DFT results

Experiment gives La3PI3 (I4132) a volume of 34.27 Å³/atom (diffraction). r²SCAN+rVV10 predicts that trigonal La$_{3}$PI$_{3}$ (P-31m, trigonal) has a cell volume per atom of 37.3 A^3/atom. r²SCAN+rVV10 gives trigonal V$_{2}$Tl$_{4}$O$_{7}$ (P-3m1, trigonal) a ΔE$_{f}$ of -1.88 eV/atom. r²SCAN gives tetragonal Al$_{8}$Fe$_{4}$Lu (I4/mmm, tetragonal) a net spin moment of 0.52 Bohr magnetons per atom. r²SCAN gives monoclinic BiGdF$_{6}$ (P2$_{1}$/m, monoclinic) a ΔE$_{f}$ of -3.51 eV/atom. Experimentally, CuK2F4 (I4/mmm) has a volume of 15.64 Å³/atom (diffraction). r²SCAN+rVV10 predicts that tetragonal CuK$_{2}$F$_{4}$ (I4/mmm, tetragonal) has a cell volume per atom of 15.0 A^3/atom. optB86b-vdW gives rhombohedral BiYPo$_{2}$Se (R3m, rhombohedral) a ρ$_{calc}$ of 7.85 g/cm3. When CrSb2 (Pnnm) is measured, the volume is 22.59 Å³/atom (diffraction). GGA-PBE gives CuAl2-type CrSb2 (I4/mcm) a cell volume per atom of 20.5 A^3/atom. r²SCAN+rVV10 gives orthorhombic LiNaSe (Pnma, orthorhombic) a net spin moment of 0.00 Bohr magnetons per atom. GGA-PBE predicts that cubic ordered K$_{0.5}$Na$_{0.5}$MgF$_{3}$ (Fm-3m, cubic) has a ρ$_{calc}$ of 2.90 g/cm3, an E$_{compound}$ − E$_{competing}$ phases of 24 meV per atom and an E$_{coh}$ of 4.41 eV/atom. an independent-particle absorption spectrum (PBE, shifted to HSE06's gap) predicts that orthorhombic LuPrO$_{3}$ (Cmcm, orthorhombic) (gap: HSE06, wavelength: 589, thickness: 500) has an Abbe number V$_{d}$ of 34.4. r²SCAN predicts that LiCa2ReH6 (Fm-3m) has a cell volume per atom of 9.8 A^3/atom. Measurements on Ga3Os (P42/mnm) find a formation enthalpy of -110 kJ/mol (298 K, direct synthesis calorimetry). GGA-PBE predicts that tetragonal Ga$_{3}$Os (P4$_{2}$/mnm, tetragonal) has a ΔE$_{f}$ of -0.25 eV/atom. DD-r²SCANH with spin-orbit coupling gives monoclinic ordered Ba$_{0.5}$Ca$_{0.5}$MoO$_{4}$ (C2/c, monoclinic) a calculated E$_{gap}$ of 8.06 eV. r²SCAN+rVV10 predicts that Li2S (P-62m) has a net spin moment of 0.00 Bohr magnetons per atom. r²SCAN predicts that YMnFe2Co2 (Imm2) has a cell volume per atom of 14.4 A^3/atom. HSE predicts that orthorhombic LuTeF (Pnma, orthorhombic) has a calculated E$_{gap}$ of 2.53 eV. r²SCAN gives monoclinic ZrNiS$_{2}$ (C2/m, monoclinic) a ΔE$_{f}$ of -1.36 eV/atom. r²SCAN predicts that zircon-type LuAsO$_{4}$ has a high-frequency dielectric constant ε$_{∞}$ (r2SCAN) of 3.43. r²SCAN+U predicts that orthorhombic CrNiLiO$_{4}$ (Imma, orthorhombic) has a net spin moment of 0.43 Bohr magnetons per atom. r²SCAN+rVV10 gives monoclinic HgPb$_{4}$S$_{5}$ (C2, monoclinic) a net spin moment of 0.00 Bohr magnetons per atom. r²SCAN gives BaSr3Nb2Mo2O12 (P-4) a ρ$_{calc}$ of 6.10 g/cm3 and an E$_{coh}$ of 6.19 eV/atom. r²SCAN gives RbBaGdH6 (Pmn21) a net spin moment of 0.00 Bohr magnetons per atom. r²SCAN+rVV10 with independent particles and HSE06's gap gives monoclinic Al$_{2}$Te$_{3}$ (Cc, monoclinic) (gap: HSE06, wavelength: 589, thickness: 500) a polarization-dependent absorption edge shift of 0.25 eV, an optical absorption coefficient α at 589 nm of 0.00 per μm, a maximum theoretical power conversion efficiency (PCE) of a solar absorber layer 500 nm thick of 14.3 % and an ε$_{∞}$ (IPA) of 7.33. HSEsol gives double perovskite CuCs$_{2}$SbBr$_{6}$ a cell volume per atom of 31.7 A^3/atom. HSE gives orthorhombic TaLi$_{2}$KS$_{4}$ (Ama2, orthorhombic) a calculated min. direct gap of 3.68 eV. r²SCAN0 predicts that cubic perovskite SrCsF$_{3}$ has a calculated min. direct gap of 9.67 eV, a ρ$_{calc}$ of 4.31 g/cm3 and an E$_{compound}$ − E$_{competing}$ phases of 20 meV per atom. r²SCAN predicts that TiGa4 (Cmcm) has a ΔE$_{f}$ of -0.22 eV/atom. r²SCAN predicts that monoclinic BaTlO$_{2}$Br (C2/m, monoclinic) has a ΔE$_{f}$ of -1.80 eV/atom. HSE predicts that cubic InCd$_{2}$KCl$_{6}$ (Fm-3m, cubic) has a calculated min. direct gap of 3.29 eV. r²SCAN predicts that CsCuI2 (I-42d) has a ρ$_{calc}$ of 4.73 g/cm3, an E$_{compound}$ − E$_{competing}$ phases of 57 meV per atom and an E$_{coh}$ of 2.73 eV/atom. r²SCAN gives hexagonal GaNiMn a ρ$_{calc}$ of 7.82 g/cm3, an E$_{compound}$ − E$_{competing}$ phases of -29 meV per atom, an E$_{coh}$ of 3.94 eV/atom and a DOS at E$_{F}$ of 0.39 per eV per atom. r²SCAN+rVV10 predicts that orthorhombic Sn$_{3}$Br$_{2}$Cl$_{4}$ (Amm2, orthorhombic) has a net spin moment of 0.00 Bohr magnetons per atom.